Computed values

| Crystal | Space group | System | Functional | Remark | Result | experiment |
|---|---|---|---|---|---|---|
| Cu3PS4 (copper(I) tetrathiophosphate) | Pm, #6 | (001) biaxial strain, ε = -1.6% | LDA | - | N(E) within ~0.2 eV of E_F 0.349 states/eV per atom; strain energy 5.176 meV/atom; average of the two in-plane principal stresses (tension taken as positive) -3.133 GPa | - |
| Ga2AlN3 | P6_3mc, #186 | - | GW (G₀W₀@PBE) | - | calculated lowest direct bandgap 3.594 eV | Ga2AlN3 (alloy, P63mc): band gap = 4.09 eV (film, photoluminescence peak) |
| CsLiTeO4 | I-4 | - | LDA | - | calculated lowest direct bandgap 3.019 eV | - |
| MgZnSe2 | Cm, #8 | (100) biaxial strain, ε = +1.6% | PET-MAD-S 1.6 (machine-learned potential) | - | strain energy 3.579 meV/atom; average of the two in-plane principal stresses (tension taken as positive) 1.434 GPa | - |
| PbSrRu2O6 | Imm2 | - | revTPSS | doubtful: it includes the strain energy of another functional's geometry | E_f -1.4 eV per atom | - |
| ScInAl2N4 | Ama2, #40 | - | PET-OMat-S (machine-learned potential) | - | E_f -1.1 eV per atom | - |
| Y2Al5In | I4/mmm | - | PBE | - | E_f -0.4 eV per atom | - |
| Ti6IrPd | P-6m2 | - | SevenNet-l3i5 (machine-learned potential) | - | volume 16 Å³/atom | - |